DFT results

Task: estimate the SCAN result for a 2D slab of 1T-TiSe2 (space group P-3m1) (layer count 3).
Answer: workfunction 5.48 eV

Task: estimate the revPBE result for marcasite-type RuSb2 (remark: doubtful: so small a gap may close between the k-points).
Answer: calculated electronic band gap 0.06 eV
In the lab, it shows a band gap of 0.33 eV (electrical transport).

Task: estimate the r²SCAN result for a neutral Zr vacancy defect (Vac_Zr) in Hf2ZrCN2 (space group I4/mmm) (30-atom cell, μ_i = μ_i(pure element)) (remark: doubtful: it includes the strain energy of another functional's geometry).
Answer: formation energy 5.43 eV

Task: estimate the GGA-PBE result for a B1 CsI(001) slab (d_slab = 7.6 Å).
Answer: calculated minimum direct energy gap 3.897 eV
In the lab, bulk CsI (Pm-3m) shows a band gap of 6.2 eV.

Q: What does PBE+SOC give for a 2D slab of Cd2AsPO6 (remark: doubtful)?
A: The ionisation energy is 7.46 eV.

Task: estimate the GGA-PBEsol result for W3Re (space group Pm-3n).
Answer: a-axis lattice constant 4.993 Å
When W3Re (A15, Pm-3n) is measured, a = 5.018 Å (film).

Q: What does GGA-PBE give for a sheet of In6Te3SeS2 (remark: doubtful: it includes the strain energy of another functional's geometry)?
A: The formation enthalpy is -0.41 eV/atom.

Task: estimate the SevenNet-0 (machine-learned potential) result for RbSbO3 (space group Pm-3m).
Answer: maximum zone-centre vibrational frequency of the computational cell 724.2 cm⁻¹